| formula | space group | case | method | calculated band gap [eV] | lab value |
|---|---|---|---|---|---|
| chalcopyrite magnesium silicon diphosphide | - | - | DD-RSH-CAM | 2.2 | band gap = 2.2 eV |
| Ta2VB2 | P4/mbm | - | GGA-PBE | 0.0 | - |
| Ca3PtI4 | P-3m1 | - | HSE | 2.0 | - |
| MnFe$_3$Co$_2$Si$_2$ | P$\bar{4}$m2, #115 | - | GGA-PBE | 0.0 | - |
| Ru$_2$SiP | Pmn2$_1$, #31 | - | r²SCAN | 0.0 | - |
| InIr$_2$PS$_3$ | Ima2, #46 | - | HSE | 1.4 | - |
| PbF2 | Fm-3m | - | HSE | 5.7 | band gap = 5.84 eV (298 K, reflectance) |
| Fe$_4$B$_6$O$_{13}$ | I$\bar{4}$2m, #121 | - | r²SCAN+U | 2.7 | - |
| NHCl$_4$ | P$\bar{1}$, #2 | - | HSE06+D3 | 3.9 | - |
| TaRu$_2$B | Fm$\bar{3}$m, #225 | - | r²SCAN | 0.0 | - |
| Cs8Co2S5Cl3 | Cm | - | r²SCAN+rVV10 | 0.7 | - |
| PbSi$_2$O$_6$ | P$\bar{3}$1m, #162 | - | DD-r²SCANH with spin-orbit coupling | 4.0 | - |
| KNaAu2S4 | P4/mnc | - | r²SCAN | 1.1 | - |
| Sr$_3$Ca$_5$Ni | P3m1, #156 | - | GGA-PBE | 0.0 | - |
| GdCdAlTiO$_6$ | P$\bar{1}$, #2 | - | r²SCAN+U | 3.6 | - |
| CsLaHf$_2$S$_6$ | C2/m, #12 | - | HSE | 3.0 | - |
| Ba$_2$YCrO$_6$ | Fm$\bar{3}$m, #225 | - | r²SCAN+U | 0.5 | - |
| copper dibromide (CuBr$_2$) | C2/m, #12 | - | r²SCAN+rVV10 | 0.7 | - |
| Cs$_3$Zn$_8$Sb$_4$As$_4$ | P4/mmm, #123 | - | r²SCAN+rVV10 | 0.0 | - |
| Cs$_2$CuInBr$_6$ | Fm$\bar{3}$m, #225 | - | HSE | 0.5 | - |
| Pb$_2$GaCl$_7$ | P2$_1$/m, #11 | - | HSE | 4.8 | - |
| Ba$_4$MnNbO$_8$ | Cmmm, #65 | - | r²SCAN+U | 1.2 | - |
| silicon ditelluride (SiTe$_2$) | P4$_2$/nmc, #137 | - | r²SCAN+rVV10 | 0.3 | - |
| Ba$_2$MnO$_3$ | P$\bar{1}$, #2 | - | r²SCAN+U | 2.7 | - |
| Cs2NaYCl6 | Fm-3m | - | HSE | 6.5 | - |
| KLa$_2$V$_3$O$_9$ | C2/m, #12 | - | r²SCAN | 0.0 | - |
| Ca$_3$AlSb$_3$ | Pnma, #62 | - | HSE | 1.0 | - |
| Ir$_2$SbAsTe$_2$ | P2$_1$, #4 | - | HSE | 1.2 | - |
| β-BaZn$_2$As$_2$ | - | - | HSE06 with spin-orbit coupling | 0.2 | band gap = 0.23 eV (tetragonal ThCr2Si2-type (beta), ceramic, four-probe dc conductivity) |
| ZrNiAl | P$\bar{6}$2m, #189 | - | GGA-PBEsol | 0.0 | - |
| Zr$_5$Sn$_2$Te$_2$S$_{10}$ | Cm, #8 | - | HSE | 1.0 | - |
| NH$_4$SnN$_2$I$_3$ | R3m, #160 | start: HSE06 | GW (G0W0 from HSE06) | 3.6 | - |